First-principles data

ordered Cd$_{0.25}$Zn$_{0.75}$Se$_{0.5}$Te$_{0.5}$ (Pm, #6), -3.6% biaxial strain in the (010) plane | HSE06 | computed bandgap 1.5 eV
BaAg$_{2}$SiS$_{2}$Te$_{2}$ (C2, #5), +2.4% biaxial strain in the (001) plane | HSE06 | V/N 29 Å³ per atom
MgCd2S2Te (P3m1) | TASK | electron effective mass 0.25 mₑ
CaSn2S3 (I4/mmm) | LDA | V/N 23 Å³ per atom
VNb (Fd$\bar{3}$m, #227), on the lattice of TaNb | AM05 (remark: doubtful) | total magnetic moment per atom 0.2 μB per atom
LiAgSO$_{4}$ (I$\bar{4}$, #82) | PBEsol | static ε$_{r}$ 6
Cu$_{3}$In (Pm$\bar{3}$m, #221) | r2SCAN | electrical resistivity at 300 K 5 micro-ohm cm
Gd$_{3}$GaO$_{6}$ (R3, #146) | r2SCANh | computed bandgap 5.2 eV
ordered Sc$_{2}$Hf$_{0.5}$Ti$_{0.5}$In$_{3}$ (I4/mmm, #139) | optB86b-vdW (remark: doubtful: it includes the strain energy of another functional's geometry) | heat of formation -0.4 eV/atom
ordered Sn$_{0.75}$Si$_{0.25}$STe (P1, #1) | rVV10 | computed bandgap 0.6 eV
CdHgSTe (Pmm2) | HSE06 | electron effective mass 0.06 mₑ
YCuTe2O8 (P-1) | SOGGA | heat of formation -1.5 eV/atom
zinc-blende GaN (F$\bar{4}$3m, #216), +1.2% biaxial strain in the (110) plane | r2SCAN | static ε$_{r}$ 10 [lab value: unstrained GaN (zincblende, F-43m): static permittivity 9.4 (300 K)]
CdGa$_{2}$Te$_{4}$ (P$\bar{4}$2m, #111) | HSE06 | computed E$_{g}$^dir 1.378 eV
ordered In$_{0.6}$Al$_{0.4}$P$_{0.4}$As$_{0.6}$ (R3m, #160) | GAM | hole effective mass (harmonic mean over directions) 0.135 mₑ
Cu$_{3}$Sn (Immm, #71) | r2SCAN | V/N 14 Å³ per atom [lab value: Cu3Sn (Cmcm): volume 14.29 Å³/atom (293 K, diffraction)]
ordered Mg$_{0.5}$Cd$_{0.5}$S$_{0.5}$Te$_{0.5}$ (R3m, #160) | HISS | computed bandgap 2.0 eV
ordered Hg$_{0.5}$Mg$_{0.5}$C$_{2}$N$_{2}$S$_{2}$ (I$\bar{4}$, #82) | PBEsol | hole effective mass (harmonic mean over directions) 3.345 mₑ | Hill shear modulus 3.06 GPa | VRH Young's modulus 7.54 GPa | elastic constant C$_{11}$ 19.81 GPa | elastic constant C$_{12}$ 2.16 GPa
CsCl$_{2}$ (C2/m, #12), on the lattice of CsBr2 | r2SCAN | static ε$_{r}$ 11
BaAuCu (P$\bar{6}$m2, #187) | HSE06 | V/N 27 Å³ per atom
MgCd2Bi2 (P-3m1) | WC | electronic density of states near the Fermi level (within about 0.2 eV) 0.279 states/eV per atom | Hill shear modulus 6.08 GPa | VRH Young's modulus 17.44 GPa | elastic constant C$_{11}$ 52.97 GPa | elastic constant C$_{12}$ 49.73 GPa | elastic constant C$_{13}$ 32.17 GPa
YNi$_{2}$Ge (P6$_{3}$/mmc, #194) | PBEsol | compression modulus 104 GPa
Ti$_{2}$CO (I4$_{1}$/amd, #141) | HSE06 | heat of formation -1.9 eV/atom
Ta$_{2}$CB (P$\bar{6}$m2, #187) | r2SCAN | in-plane ρλ product 29.18 10⁻¹⁶ Ω m² | ρλ along the c-axis 9.894 10⁻¹⁶ Ω m²